When CeOsSi (space group P4/nmm) is calculated with the Hubbard-I limit (on PBEsol, with multiplets scaled to measurement), the valence of the f ion in the Hubbard-I limit is 3 and the valence-band-to-f charge-transfer energy in the Hubbard-I approximation is 3.9 eV.
When trigonal U(HPO3)2 (space group #164) is calculated with the Hubbard-I limit (on PBEsol, with multiplets scaled as the lanthanides' are), the valence of the f ion in the Hubbard-I limit is 4 and the valence-band-to-f charge-transfer energy in the Hubbard-I approximation is 3.4 eV.